PBEsol predicts that Pt4Ni3 in R3, #146 has a magnetic moment of 0.47 μB per atom. r2SCAN+rVV10 predicts that ScGeTe3 in P21/m has a magnetic moment of 0.00 μB per atom. r2SCAN+rVV10 gives Ta14Cu3S24 in P1, #1 a magnetic moment of 0.00 μB per atom. r2SCAN predicts that CeMn2Ge4O12 in P4/nbm (remark: the magnetic order is undecided) has a magnetic moment of 0.53 μB per atom. r2SCAN predicts that TbIrGa3 in Pm-3m (remark: 4f moments left out) has a magnetic moment of 0.00 μB per atom. r2SCAN predicts that Ga7InN8 in F-43m, #216 has a magnetic moment of 0.00 μB per atom. r2SCAN+rVV10 predicts that Mg3In2S6 in R3 has a magnetic moment of 0.00 μB per atom. r2SCAN predicts that Nb7RuSi8O32 in I-42m, #121 (remark: the magnetic order is undecided) has a magnetic moment of 0.02 μB per atom. HSEsol gives TcBi17Y6O36 in P1, #1 (remark: the magnetic order is undecided) a magnetic moment of 0.07 μB per atom. r2SCAN+rVV10 gives CoSb3C8N8H20F24 in P1 (remark: the magnetic order is undecided) a magnetic moment of 0.03 μB per atom. r2SCAN gives delafossite copper scandium oxide in R-3m, #166 a magnetic moment of 0.00 μB per atom. OFR2 gives Co3Fe2 in I4/mmm, #139 a magnetic moment of 2.13 μB per atom. r2SCAN+rVV10 gives LiSbTe2 in R-3m, #166 a magnetic moment of 0.00 μB per atom. r2SCAN gives ErPd2Si2 in I4/mmm (remark: 4f moments left out) a magnetic moment of 0.00 μB per atom. In experiments on it, the saturation moment per atom is 1.52 μB (single crystal, in a saturating field, along c, 1.8 K, vibrating-sample magnetometry at 120 kOe along the easy c axis). r2SCAN predicts that Ni3LaGe2 in P63/mmc, #194 has a magnetic moment of 0.00 μB per atom. r2SCAN predicts that Y6TeO12 in R-3, #148 has a magnetic moment of 0.00 μB per atom. r2SCAN+rVV10 predicts that Sc2LiO3 in Immm, #71 has a magnetic moment of 0.00 μB per atom. r2SCAN gives AlHf4N2 in Cmcm, #63 a magnetic moment of 0.00 μB per atom. r2SCAN gives Rh2Ce3Ge7 in C2/m, #12 (remark: the magnetic order is undecided) a magnetic moment of 0.14 μB per atom. r2SCANh predicts that Ca16Ge15O48C in P-1, #2 has a magnetic moment of 0.00 μB per atom. r2SCAN gives Nb2TiN in P4/nmm, #129 a magnetic moment of 0.00 μB per atom. r2SCAN+U predicts that W2ZnO6 in Pmn21, #31 has a magnetic moment of 0.00 μB per atom. HSE06+D3 predicts that SrBiSe2F in P4/nmm has a magnetic moment of 0.00 μB per atom. r2SCAN predicts that LiNiCu2 in Cmmm has a magnetic moment of 0.00 μB per atom.